Q: What does r2SCAN give for SrRh2Zn9 [I41/amd]?
A: The mean atomic volume is 16.0 A^3/atom.

Task: estimate the r2SCAN result for Ag2PtIn [P4/mmm].
Answer: mean atomic volume 17.4 A^3/atom

Q: What does r²SCAN+rVV10 give for C6H9IS3 [P-1]?
A: The mean atomic volume is 13.4 A^3/atom.
When it is measured, the volume is 13.87 Å³/atom (200 K, diffraction).

Q: What does r2SCAN give for Ca3Zn4Ga2 [C2/m]?
A: The mean atomic volume is 21.4 A^3/atom.

Q: What does r2SCAN give for Sm(OH)2F [P21/m]?
A: The mean atomic volume is 10.2 A^3/atom.

Q: What does r2SCAN give for HfCrRh14 [P4/mmm]?
A: The mean atomic volume is 14.1 A^3/atom.

Q: What does r²SCAN+U give for Rb2InPuBr6 [P21/c]?
A: The mean atomic volume is 39.1 A^3/atom.

Task: estimate the r2SCAN result for Nb6SnBi [Pm-3].
Answer: mean atomic volume 18.9 A^3/atom

Task: estimate the r2SCAN result for Co3GaAl2 [P4/mmm].
Answer: mean atomic volume 11.5 A^3/atom

Task: estimate the r2SCAN result for Y9Al3N2 [P-3m1].
Answer: mean atomic volume 23.6 A^3/atom

Q: What does r2SCAN give for Y3BO6 [Cmc21]?
A: The mean atomic volume is 12.2 A^3/atom.

Q: What does r2SCAN give for Ba3CaGa3 [P63/mmc]?
A: The mean atomic volume is 33.8 A^3/atom.

Q: What does r2SCAN give for Ba4CuGa3 [Pmm2]?
A: The mean atomic volume is 33.7 A^3/atom.

Q: What does r2SCAN give for Nb2FePd9 [P4/mmm]?
A: The mean atomic volume is 15.0 A^3/atom.

Task: estimate the r2SCAN result for ScMgPdSn [F-43m].
Answer: mean atomic volume 19.3 A^3/atom

Q: What does r2SCAN give for Zr2NbGe6 [C222]?
A: The mean atomic volume is 17.4 A^3/atom.

Q: What does r2SCAN give for Bi6ScNb3O18 [P1]?
A: The mean atomic volume is 14.0 A^3/atom.

Task: estimate the r2SCAN result for Mg4Pd2Pt [R-3m].
Answer: mean atomic volume 17.6 A^3/atom

Q: What does r2SCAN give for ScRh4In3 [I4/mmm]?
A: The mean atomic volume is 16.4 A^3/atom.

Q: What does r2SCAN give for Ti13In3 [Amm2]?
A: The mean atomic volume is 18.2 A^3/atom.

Task: estimate the r2SCAN result for LiCuSnS3 [P21/m].
Answer: mean atomic volume 19.4 A^3/atom

Q: What does r2SCAN give for SrCuGa [P213]?
A: The mean atomic volume is 23.6 A^3/atom.

Task: estimate the r2SCAN result for Ni14ZnAl [Amm2].
Answer: mean atomic volume 10.8 A^3/atom

Task: estimate the r²SCAN+U result for RbMgFeF6 [Imma].
Answer: mean atomic volume 15.1 A^3/atom